{"compound": "Na4AgCl3Br2", "space_group": "#71", "method": "PBEsol", "atomic volume [A^3/atom]": 23.1}
{"compound": "Sc2Ti2O7", "space_group": "C2/m", "method": "PBEsol", "atomic volume [A^3/atom]": 13.0}
{"compound": "hexagonal Mn3Ga", "method": "MACE-MPA-0 (machine-learned potential)", "remark": "not the ground state", "atomic volume [A^3/atom]": 12.5}
{"compound": "Pt2Ag2MgPb", "space_group": "#44", "method": "EAM (force field)", "remark": "doubtful: it relaxed to a cell whose proportions differ from the given one's by over 8%", "atomic volume [A^3/atom]": 18.8}
{"compound": "Au2TlGa3", "space_group": "Fmm2", "method": "PBE", "atomic volume [A^3/atom]": 20.7}
{"compound": "Na2TaNbO6", "space_group": "Fm-3m", "method": "PBEsol", "atomic volume [A^3/atom]": 12.3}
{"compound": "Ga6P5N", "space_group": "P31m", "method": "MACE-MPA-0 (machine-learned potential)", "atomic volume [A^3/atom]": 19.1}
{"compound": "spinel CdAl2O4", "method": "PBE", "atomic volume [A^3/atom]": 10.9}
{"compound": "α-cristobalite GeO2", "measured": "GeO2 (P42/mnm): volume 9.20 Å³/atom (diffraction)", "method": "PBEsol", "atomic volume [A^3/atom]": 14.9}
{"compound": "LiAgBi2O6", "space_group": "#146", "method": "SevenNet-l3i5 (machine-learned potential)", "atomic volume [A^3/atom]": 14.1}
{"compound": "CaPbZrHfO6", "space_group": "#160", "method": "MACE-MPA-0 (machine-learned potential)", "atomic volume [A^3/atom]": 14.7}
{"compound": "thenardite (Na2SO4)", "measured": "volume 12.67 Å³/atom (diffraction)", "method": "LDA", "atomic volume [A^3/atom]": 11.9}